Calculated properties

| Compound | Symmetry | Case | Theory | Remark | Result | expt. |
|---|---|---|---|---|---|---|
| Ag9GaSn2 | P-3m1 | - | MS2 | doubtful: it includes the strain energy of another functional's geometry | energy of formation -0.03 eV/atom | - |
| (0001) corundum-type V2O3 surface | R-3c | film thickness 9.6 Å | DFT (PBE) | - | mean distance to the nearest neighbour 1.901 Å; distance between the film's outermost nuclei 8.356 Å; shortest distance between two atoms 1.787 Å | - |
| (10-10) CsMgCl3 surface | P63/mmc | film thickness 12.5 Å | PBE0@PBE | - | calculated smallest direct gap 7.157 eV | bulk CsMgCl3 (P63/mmc): band gap = 8.5 eV |
| ordered Rb0.25Na0.75O3 | I-42m | - | SevenNet-l3i5 (machine-learned potential) | - | volume 14.4 Å³/atom | - |
| HfO2 | P42/nmc | (100) surface, 3.5 Å film | DFT-LDA | - | calculated smallest direct gap 3.812 eV | bulk HfO2 (phase not stated): smallest direct gap = 5.9 eV |
| (100) ordered In0.4Ga0.6As surface | Imm2 | film thickness 8.4 Å | rSCAN | doubtful: it includes the strain energy of another functional's geometry | surface energy 0.61 J/m2 | - |
| MnP-type NiSi | - | - | DFT (PBEsol) | doubtful: it includes the strain energy of another functional's geometry | energy of formation -0.58 eV/atom | formation enthalpy = -86.3 kJ/mol |
| HfNBr | Pmmn | - | r²SCAN+rVV10 | - | volume 21.0 Å³/atom | volume = 21.12 Å³/atom (diffraction) |